Simulation summary

At the DFT-PBE level, a 2D form of Nb2PdS6 shows a cell length a of 3.278 Å, a unit-cell edge length b of 18.24 Å, an average distance from each atom to its closest neighbor of 2.414 Å, a thickness d from the bottommost to the topmost atom of 3.664 Å, a shortest bond length from Nb to its first coordination sphere of 2.487 Å and a maximum first-shell Nb–neighbour separation r_max of 2.618 Å.
At the DFT-PBEsol level, PdCoNi6 (space group R-3m) shows a cell length a of 3.966 Å, a unit cell dimension c of 19.50 Å, a density ρ of 9.701 g/cm³, an average distance from each atom to its closest neighbor of 2.371 Å, a shortest bond length from Ni to its first coordination sphere of 2.337 Å and a maximum first-shell Ni–neighbour separation r_max of 2.930 Å.
At the DFT-PBEsol level, Ni3PtGe2Si2 (space group Pm) (ε_biax = +1.5% in the (001) plane) shows a cell length a of 5.400 Å, a unit-cell edge length b of 3.508 Å, a unit cell dimension c of 5.679 Å, a density ρ of 8.839 g/cm³, an average distance from each atom to its closest neighbor of 2.333 Å and a shortest bond length from Si to its first coordination sphere of 2.242 Å.
According to DFT-PBEsol, Al3As2Sb (space group Imm2) (+2.4% uniaxial strain parallel to [100]) has a cell length a of 4.233 Å, a unit-cell edge length b of 12.39 Å, a unit cell dimension c of 5.763 Å, a density ρ of 3.875 g/cm³, an average distance from each atom to its closest neighbor of 2.495 Å and a shortest bond length from Sb to its first coordination sphere of 2.642 Å.
At the DFT-PBE level, breithauptite (NiSb) shows a cell length a of 3.971 Å, a unit cell dimension c of 5.163 Å, a density ρ of 8.501 g/cm³ and an average distance from each atom to its closest neighbor of 2.606 Å. Experimentally, it has a = 3.91, c = 5.13 Å (NiAs type, composition may deviate from nominal) and a density of 8.74 g/cm³ (breithauptite, X-ray density).
At the DFT-PBE level, MoTiHf2Si4 (space group Pmmm) (P = 6 GPa) shows a cell length a of 3.666 Å, a unit-cell edge length b of 4.487 Å, a unit cell dimension c of 7.485 Å, a density ρ of 8.270 g/cm³, an average distance from each atom to its closest neighbor of 2.584 Å and a shortest bond length from Si to its first coordination sphere of 2.537 Å.
According to DFT-PBEsol, IrCo3 (space group P-6m2) (+2% biaxial strain in the (0001) plane) has a cell length a of 2.633 Å, a unit cell dimension c of 7.934 Å, a density ρ of 12.86 g/cm³, an average distance from each atom to its closest neighbor of 2.463 Å, a shortest bond length from Co to its first coordination sphere of 2.427 Å and a maximum first-shell Co–neighbour separation r_max of 2.633 Å.
According to DFT-PBE, Mo4W3 (space group Fmmm) (ε_biax = -0.8% in the (001) plane) has a cell length a of 3.148 Å, a unit-cell edge length b of 4.453 Å, a unit cell dimension c of 31.62 Å, a density ρ of 14.02 g/cm³, an average distance from each atom to its closest neighbor of 2.727 Å and a shortest bond length from W to its first coordination sphere of 2.727 Å.
At the DFT-PBE level, Ga4N2PAs (space group P3m1) (+0.75% uniaxial strain parallel to [0001]) shows a cell length a of 3.591 Å, a unit cell dimension c of 12.01 Å, a density ρ of 5.112 g/cm³, an average distance from each atom to its closest neighbor of 2.134 Å, a shortest bond length from N to its first coordination sphere of 1.979 Å and a maximum first-shell N–neighbour separation r_max of 2.143 Å.
According to DFT-PBE, TaW2N3 (space group P-6m2) (-2% biaxial strain in the (0001) plane) has a cell length a of 2.841 Å, a unit cell dimension c of 8.780 Å, a density ρ of 15.98 g/cm³, an average distance from each atom to its closest neighbor of 2.193 Å, a shortest bond length from Ta to its first coordination sphere of 2.214 Å and a maximum first-shell Ta–neighbour separation r_max of 2.214 Å.
According to DFT-r2SCAN, C54 TiSi2 (space group Fddd) (P = 1.5 GPa) has a cell length a of 4.767 Å, a unit-cell edge length b of 8.205 Å, a unit cell dimension c of 8.497 Å, a density ρ of 4.159 g/cm³, an average distance from each atom to its closest neighbor of 2.521 Å and a shortest bond length from Si to its first coordination sphere of 2.513 Å. Experiment gives TiSi2 (C54, Fddd) at ambient pressure a density of 4.04 g/cm³. Experiment gives TiSi2 (Fddd) a = 4.8, b = 8.268, c = 8.552 Å (diffraction, on the paper's own axes).
According to DFT-PBE, orthorhombic tridymite (SiO2) (space group C2221) (+2% uniaxial strain along [001]) has a cell length a of 5.088 Å, a unit-cell edge length b of 8.846 Å, a unit cell dimension c of 8.564 Å, a density ρ of 2.071 g/cm³, an average distance from each atom to its closest neighbor of 1.620 Å and a shortest bond length from Si to its first coordination sphere of 1.616 Å. As measured, SiO2 (C2221) has a = 5.034, b = 8.755, c = 8.212 Å (diffraction, on the paper's own axes). As measured, unstrained SiO2 (α-tridymite, C2221) has a density of 2.26 g/cm³.